First-principles data

Crystal & Symmetry & Case & Functional & Remark & Result & measured \\
\hline
orthorhombic nickel monosilicide & Pnma & uniaxially strained by +1.2% along [001] & r2SCAN & - & near-Fermi-level density of states (DOS, window half-width ≈ 0.2 eV) 0.276 states/eV per atom; strain energy E$_s$ 0.596 meV/atom; stress along the uniaxial loading direction (positive for tension) 1.334 GPa & - \\
B2 TiPd & Pm-3m & - & MACE-MPA-0 (machine-learned potential) & - & average volume per atom 16.2 A^3/atom & volume 16.08 Å³/atom (diffraction) \\
Ge$_2$C$_3$ & R3m & constrained to the Si$_2$C$_3$ lattice & SCAN & - & near-Fermi-level density of states (DOS, window half-width ≈ 0.2 eV) 0.125 states/eV per atom & - \\
Co$_4$GeSi$_3$ & R3 & - & LDA & - & average volume per atom 10.7 A^3/atom & - \\
AsSbSTe$_2$ & - & 2D form, under an in-plane biaxial strain of -2% & PBE & - & valence band maximum below the vacuum level 4.70 eV & - \\
LiNbO$_3$ (LN) & P2$_1$/c & uniaxially strained by +1.5% along [010] & PET-MAD-S 1.6 (machine-learned potential) & - & average volume per atom 12.0 A^3/atom & unstrained LiNbO3 (R3c): volume 10.61 Å³/atom (293 K, diffraction) \\
Fe$_3$CoMnNi & P4mm & - & LDA & - & spin polarisation near the Fermi level 2.79 %; largest atomic spin magnetic moment 1.498 μ_B & - \\
FeCuIr$_4$Se$_8$ & F$\bar{4}$3m & uniaxially strained by +1% along [001] & PBE & not the ground state & ρ 8.804 g cm⁻³; mean nearest-neighbour distance 2.470 Å; d$_{min}$(Se–first shell) 2.449 Å; longest Se bond length in the first coordination shell 2.529 Å; average strain perpendicular to the loading direction -0.305 % & - \\